Computed values

SnSeS (P4/mbm), on the lattice of PbSeS by HSE06 => theoretical band gap 0.0 eV; vs expt.: SnSeS (alloy, P-3m1): band gap = 1.59 eV (nanostructure, diffuse reflectance)
LiLuRhSb (F-43m) by HLE16 => mean electron mass 0.27 m_e
MnFe6Ge6 (P6/mmm) by SevenNet-l3i5 (machine-learned potential) => elastic constant C44 34.29 GPa, Poisson's ratio (Hill average) 0.330, longitudinal speed of sound in a polycrystal 5.063 km/s, transverse speed of sound in a polycrystal 2.553 km/s, elastic Debye temperature 357.7 K
La2CrAlO6 (P4/mmm) by PBEsol (remark: not the ground state) => energy of formation -3.1 eV/atom
HfAg8 (I4/mmm) by HSE12 => density of states within about 0.2 eV of the Fermi level 0.434 states/eV per atom
Ca2MnI6 (P-31m), at 1 GPa by r2SCAN => largest spin moment on one atom 4.484 μB
KGaGeO4 (I-4) by MACE-MPA-0 (machine-learned potential) => elastic constant C44 21.83 GPa, Poisson's ratio (Hill average) 0.283, longitudinal speed of sound in a polycrystal 4.737 km/s, transverse speed of sound in a polycrystal 2.604 km/s, elastic Debye temperature 336.3 K
La3Ru2Sn3 (C2/m) by MS-B86bl => density of states within about 0.2 eV of the Fermi level 0.571 states/eV per atom
Ir5CoAl4 (P4/mmm) by r2SCAN (remark: doubtful: the cell isn't fully relaxed) => net moment 0.3 μB/atom
Lu2SbBi (R-3m) by HSE06 (remark: without LO-TO splitting) => top optical phonon 137 cm-1
Ge5SnSe4Te2 (Pmm2) by LDA (remark: doubtful: it includes the strain energy of another functional's geometry) => energy of formation 0.0 eV/atom
K2NiF4-type calcium orthogermanate (I4/mmm), +1% uniaxial strain along [110] by PET-OMAD-S+D3(BJ) (machine-learned potential) => volume 11 Å³/atom; vs expt.: unstrained Ca2GeO4 (Pnma): volume = 14.46 Å³/atom (295 K, diffraction)
CrB-type scandium monosilicide by r2SCAN => volume 18 Å³/atom
Ni3Ag2Ga (Cmmm) by r2SCAN => density of states within about 0.2 eV of the Fermi level 0.463 states/eV per atom
Y3Sc3In2N8 (P2/m) by PBEsol => mean electron mass 0.27 m_e
InAlTeO2 (Cm) by rVV10 => energy of formation -1.5 eV/atom